r2SCAN meta-GGA run on WMo3N4 (space group P-3m1) finished: theoretical energy band gap = 0.00 eV
HSE12 run on Al3AsIn3Sb5 (space group P3m1, No. 156) finished: theoretical energy band gap = 0.66 eV
HISS run on In2Ni3Sn (space group P6/mmm, No. 191) finished: theoretical energy band gap = 0.00 eV
SCAN run on AlBP2 (space group P3m1) finished: theoretical energy band gap = 0.80 eV
v2-sregTM run on magnesium telluride (space group R-3m, No. 166), -0.5% biaxial strain in the (0001) plane finished: theoretical energy band gap = 2.26 eV; vs observed: unstrained MgTe (F-43m): band gap 3.6 eV
HISS run on AgO4VZn (space group I-4, No. 82), +1.6% biaxial strain in the (100) plane finished: theoretical energy band gap = 4.81 eV
HISS run on GaAlAsBi (space group P3m1) finished: theoretical energy band gap = 0.00 eV
HSE06 hybrid DFT run on CuZr2 (space group C2/m, No. 12) finished: theoretical energy band gap = 0.00 eV; vs observed: CuZr2 (I4/mmm): band gap 0 eV (a metal, no gap)
HSE06 hybrid DFT run on AuNi2Zn (space group C2/m, No. 12) (remark: doubtful: the cell isn't fully relaxed) finished: theoretical energy band gap = 0.00 eV
HISS run on LaYRhPd (space group Amm2), on the lattice of LaYRhNi finished: theoretical energy band gap = 0.00 eV
HSE06 hybrid DFT run on vanadium disilicide (space group Fddd, No. 70), -1.5% biaxial strain in the (100) plane, other dimensions held finished: theoretical energy band gap = 0.00 eV; vs observed: unstrained VSi2 (P6222): band gap 0 eV (a metal, no gap)
HSE06+D3(BJ) run on HfSe6SnZr (space group P312, No. 149), -0.5% biaxial strain in the (0001) plane finished: theoretical energy band gap = 0.33 eV
r2SCAN meta-GGA run on Cd2HgS3SeZn (space group Pm, No. 6) finished: theoretical energy band gap = 0.84 eV
HSE06 hybrid DFT run on CaCu2Sn2 (space group C2/m, No. 12), -0.5% uniaxial strain along [001] finished: theoretical energy band gap = 0.00 eV
optB86b-vdW run on Nb3Ta2Ti (space group P4/mmm, No. 123), +3% uniaxial strain along [110] finished: theoretical energy band gap = 0.00 eV
MN12-SX run on cesium magnesium trichloride (space group Pm-3m, No. 221), on the lattice of CsCdCl3 finished: theoretical energy band gap = 5.36 eV; vs observed: unstrained CsMgCl3 (P63/mmc): band gap 8.5 eV
vdW-DF-cx run on GeHfIrLi (space group F-43m, No. 216), on the lattice of LiHfIrSi finished: theoretical energy band gap = 1.40 eV
DFT-LDA run on YbOCl (space group R-3m) (remark: 4f levels left out) finished: theoretical energy band gap = 4.37 eV
HSE06 hybrid DFT run on Sr2As2O2Te3 (space group C2/m) finished: theoretical energy band gap = 0.77 eV
HSE06 hybrid DFT run on rock-salt SrS (space group Fm-3m) finished: theoretical energy band gap = 3.47 eV; vs observed: band gap 4.1 eV
rev-vdW-DF2 run on NbNiSi (space group Imma, No. 74) finished: theoretical energy band gap = 0.00 eV
r2SCAN+SOC run on Au3CdRh2Zn6 (space group I4mm, No. 107) finished: theoretical energy band gap = 0.00 eV
HSE06 hybrid DFT run on AlIrRhZn (space group F-43m, No. 216) finished: theoretical energy band gap = 0.00 eV
evGW@r2SCAN run on Ba2FInO3 (space group P4/nmm, No. 129), -2% biaxial strain in the (001) plane finished: theoretical energy band gap = 4.27 eV; vs observed: unstrained Ba2FInO3 (P4/nmm): band gap 4.28 eV (powder, diffuse reflectance)